Calculated properties

## Pt7Cu [Fm-3m]
r²SCAN results
frequency of the lowest Γ-point optical mode (negative values denote imaginary frequencies): 85.87 1/cm
electron-phonon coupling parameter: 0.475
electron mean free path λ (300 K): 6.420 nm

## TiNbZn$_2$ [P4/mmm], -2% uniaxial strain along [100]
PBEsol results
frequency of the lowest Γ-point optical mode (negative values denote imaginary frequencies): 153.2 1/cm

## Ag$_2$Cu$_5$ [I4/mmm]
MACE-MPA-0 (machine-learned potential) results
frequency of the lowest Γ-point optical mode (negative values denote imaginary frequencies): 62.99 1/cm

## InGa2Sb3 [C2221]
PBEsol results
frequency of the lowest Γ-point optical mode (negative values denote imaginary frequencies): 39.90 1/cm
orientation-averaged phonon thermal conductivity at 300 K: 11.24 W/(m K)
average lattice thermal conductivity of the isotopically pure crystal at 300 K: 11.31 W/(m K)

## LuSbI$_6$ [C2], +2% biaxial strain in the (001) plane
r²SCAN+D3(BJ) results
frequency of the lowest Γ-point optical mode (negative values denote imaginary frequencies): 32.07 1/cm

## ordered InAs$_{0.25}$Sb$_{0.75}$ [Pmm2]
r²SCAN results
frequency of the lowest Γ-point optical mode (negative values denote imaginary frequencies): 39.98 1/cm
orientation-averaged phonon thermal conductivity at 300 K: 11.09 W/(m K)
average lattice thermal conductivity of the isotopically pure crystal at 300 K: 11.12 W/(m K)

## VSi2 [Fddd], -1.5% biaxial strain in the (100) plane
SevenNet-l3i5 (machine-learned potential) results
frequency of the lowest Γ-point optical mode (negative values denote imaginary frequencies): 153.4 1/cm

## Y$_2$Sc$_2$O [P4/mmm]
MACE-MPA-0 (machine-learned potential) results
frequency of the lowest Γ-point optical mode (negative values denote imaginary frequencies): 97.98 1/cm

## Sr$_2$MnO$_2$Cl$_2$ [I4/mmm]
rVV10 results
frequency of the lowest Γ-point optical mode (negative values denote imaginary frequencies): 86.79 1/cm

## TiWPtAl$_5$ [Pmm2]
PET-OMat-S (machine-learned potential) results
frequency of the lowest Γ-point optical mode (negative values denote imaginary frequencies): 83.13 1/cm

## Nb$_2$TiSiC$_4$ [P3m1], +2.4% uniaxial strain along [11-20]
SevenNet-l3i5 (machine-learned potential) results
frequency of the lowest Γ-point optical mode (negative values denote imaginary frequencies): 87.11 1/cm

## ordered Mg$_{0.5}$Cd$_{0.5}$O [R3m], at 2 GPa
PBEsol results
frequency of the lowest Γ-point optical mode (negative values denote imaginary frequencies): 79.21 1/cm

## Al2NP [Pmc21], at 4 GPa
PBEsol results
frequency of the lowest Γ-point optical mode (negative values denote imaginary frequencies): 123.3 1/cm
orientation-averaged phonon thermal conductivity at 300 K: 51.91 W/(m K)
average lattice thermal conductivity of the isotopically pure crystal at 300 K: 51.92 W/(m K)

## LaYTa$_2$O$_8$ [P2], +2.4% biaxial strain in the (001) plane
r²SCAN results
frequency of the lowest Γ-point optical mode (negative values denote imaginary frequencies): 67.56 1/cm
orientationally averaged electronic relative permittivity ε$_r$,∞: 4.290
direction-averaged n(0): 2.071

## CaCdSn [P6$_3$mc], on the lattice of SrCdSn
MACE-MPA-0 (machine-learned potential) results
frequency of the lowest Γ-point optical mode (negative values denote imaginary frequencies): 57.11 1/cm

## WRh$_2$Ni [I4/mmm]
PBEsol results
frequency of the lowest Γ-point optical mode (negative values denote imaginary frequencies): 150.6 1/cm

## Si [Ia-3], -2% biaxial strain in the (001) plane
r²SCAN results
remark: metallic, and in good metals electrons carry most of the heat; the lattice part leaves out scattering by electrons, so may be too high
frequency of the lowest Γ-point optical mode (negative values denote imaginary frequencies): 170.7 1/cm
orientation-averaged phonon thermal conductivity at 300 K: 28.74 W/(m K)
average lattice thermal conductivity of the isotopically pure crystal at 300 K: 29.53 W/(m K)
experiment: unstrained Si (Ia-3): thermal conductivity 20 W/(m K) (polycrystal, 300 K, measured total)

## Nb$_6$C$_2$ON$_3$ [Cm], +2.4% biaxial strain in the (001) plane
SevenNet-l3i5 (machine-learned potential) results
frequency of the lowest Γ-point optical mode (negative values denote imaginary frequencies): 124.0 1/cm

## brookite TiO2 [Pbca], +0.8% uniaxial strain along [001]
r²SCAN results
frequency of the lowest Γ-point optical mode (negative values denote imaginary frequencies): 121.2 1/cm
orientationally averaged electronic relative permittivity ε$_r$,∞: 6.350
direction-averaged n(0): 2.520
experiment: unstrained TiO2 (brookite, Pbca): refractive index 2.6 (at 500 nm); unstrained TiO2 (rutile, P42/mnm): electronic permittivity 7.37 (weighted mean over directions)

## L12 TiPd3 [Pm-3m], +2% biaxial strain in the (001) plane, other dimensions held
HSE06 results
frequency of the lowest Γ-point optical mode (negative values denote imaginary frequencies): 94.06 1/cm

## K$_3$O$_4$F [I4/mmm]
PBEsol results
frequency of the lowest Γ-point optical mode (negative values denote imaginary frequencies): 45.47 1/cm

## Zr$_2$Ti$_2$CoIrSi$_4$ [C222]
r²SCAN results
frequency of the lowest Γ-point optical mode (negative values denote imaginary frequencies): 95.25 1/cm

## ZrTi$_2$Se$_6$ [R-3], +4.5% biaxial strain in the (0001) plane
r²SCAN+D3(BJ) results
frequency of the lowest Γ-point optical mode (negative values denote imaginary frequencies): 37.76 1/cm

## RbHS [Cmcm], at 3 GPa, started as Ama2
PBEsol results
frequency of the lowest Γ-point optical mode (negative values denote imaginary frequencies): 55.33 1/cm
orientationally averaged electronic relative permittivity ε$_r$,∞: 3.405
direction-averaged n(0): 1.845

## ZnAl$_2$Se$_4$ (zinc aluminum selenide) [P-42m]
r²SCAN results
frequency of the lowest Γ-point optical mode (negative values denote imaginary frequencies): 87.39 1/cm
orientation-averaged phonon thermal conductivity at 300 K: 11.72 W/(m K)
lattice thermal conductivity κ$_⊥$ (normal to c) at 300 K: 12.89 W/(m K)
c-axis phonon thermal conductivity κ$_{ph}$ at T = 300 K: 9.395 W/(m K)
average lattice thermal conductivity of the isotopically pure crystal at 300 K: 12.36 W/(m K)

## Au2AgCuIn2 [C2]
HSE06 results
frequency of the lowest Γ-point optical mode (negative values denote imaginary frequencies): 31.24 1/cm

## LaSc$_3$O$_6$ [R3]
SevenNet-0 (machine-learned potential) results
frequency of the lowest Γ-point optical mode (negative values denote imaginary frequencies): 120.1 1/cm

## Pb3GeSn2 [P3m1]
PET-OMat-S (machine-learned potential) results
frequency of the lowest Γ-point optical mode (negative values denote imaginary frequencies): 16.47 1/cm

## Pt3Se4Te2 [P3m1], at 1 GPa
r²SCAN+D3(BJ) results
frequency of the lowest Γ-point optical mode (negative values denote imaginary frequencies): 33.92 1/cm

## ordered Ga$_{0.375}$Al$_{0.625}$Sb [R3m]
PBEsol results
frequency of the lowest Γ-point optical mode (negative values denote imaginary frequencies): 24.19 1/cm
orientation-averaged phonon thermal conductivity at 300 K: 26.11 W/(m K)
lattice thermal conductivity κ$_⊥$ (normal to c) at 300 K: 27.78 W/(m K)
c-axis phonon thermal conductivity κ$_{ph}$ at T = 300 K: 22.78 W/(m K)
average lattice thermal conductivity of the isotopically pure crystal at 300 K: 26.57 W/(m K)

## AgMnO$_2$ [C2/m], -1% biaxial strain in the (100) plane
r²SCAN results
remark: not the ground state
frequency of the lowest Γ-point optical mode (negative values denote imaginary frequencies): 77.59 1/cm

## ScZn$_3$InO$_6$ [R3m], at 8 GPa
r²SCAN results
frequency of the lowest Γ-point optical mode (negative values denote imaginary frequencies): 52.43 1/cm
orientationally averaged electronic relative permittivity ε$_r$,∞: 4.117
direction-averaged n(0): 2.029